DFT results

Q: What does LDA give for nickel monoaluminide in C2/m (-1% biaxial strain in the (010) plane)?
A: The volume per atom is 11.7 A^3/atom.
Experimentally, unstrained NiAl (Pm-3m) has a volume of 11.96 Å³/atom (diffraction).

Task: estimate the PBE+D3(BJ) result for Hf5Se7Te3 in P3m1.
Answer: DOS within ~0.4 eV of EF 0.188 states/eV per atom

Q: What does PBE0@PBE give for Pb3Mg3S4Se2 in Cm?
A: The computed band-gap energy is 1.99 eV.

Task: estimate the PET-MAD-S 1.6 (machine-learned potential) result for SiGe in R3m (+2.4% biaxial strain in the (0001) plane, other dimensions held) (remark: without LO-TO splitting).
Answer: maximum zone-center phonon frequency (no LO-TO splitting) 433 cm-1
When Si0.5Ge0.5 (diamond-type random alloy, Fd-3m) is measured, the highest zone-centre phonon is 490 cm⁻¹ (film, 300 K, Raman scattering).

Q: What does PET-OMat-S (machine-learned potential) give for Ga3AlP2As2 in I212121?
A: The formation energy is -0.41 eV/atom.

Task: estimate the r2SCAN result for the sodium indium telluride NaInTe2 in I4/mcm (at 1 GPa).
Answer: average electron effective mass 0.24 mₑ

Task: estimate the PBE result for CaMgH4 in P21/m.
Answer: a 5.863 Å, lattice constant b 3.652 Å, unit cell dimension c 6.110 Å, density ρ 1.765 g cm⁻³, mean nearest-neighbor separation 2.016 Å and interaxial angle β in the conventional cell 100.3 °

Task: estimate the PBE+D3(BJ) result for the gallium cadmium indium oxide GaCdInO4 in R3m (at 7.5 GPa).
Answer: computed lowest direct bandgap 0.884 eV

Task: estimate the SevenNet-0 (machine-learned potential) result for the Hf-Ni compound HfNi5 in F-43m (+1.5% shear strain between [110] and [001]).
Answer: energy relative to the unstrained structure 0.676 meV/atom and shear stress component 1.171 GPa

Task: estimate the PBE result for L12 Pt3Ti (remark: doubtful).
Answer: DOS within ~0.2 eV of EF 0.352 states/eV per atom

Q: What does r²SCAN+D3(BJ) give for W4SSe6Te in Cm (-2.25% biaxial strain in the (100) plane)?
A: The volume per atom is 20.1 A^3/atom.

Task: estimate the LDA result for an atomically thin sheet of cadmium(II) chloride (+2% uniaxial strain in its plane, at right angles to a shortest lattice vector).
Answer: electron affinity 4.33 eV

Q: What does PW91 give for a sheet of SnBiSbTe4 (+1.5% biaxial strain in its plane)?
A: The average electron effective mass is 0.10 mₑ.

Q: What does LDA give for MoWSe2Te2 in P21/m (+0.75% uniaxial strain along [100])?
A: The DOS within ~0.4 eV of EF is 0.341 states/eV per atom.

Task: estimate the PBEsol+SOC result for InBAl2P4 in Pm.
Answer: computed band-gap energy 0.66 eV

Q: What does HSE06@PBE give for Hf2N2S in P63/mmc (-3% biaxial strain in the (0001) plane)?
A: The computed lowest direct bandgap is 3.322 eV.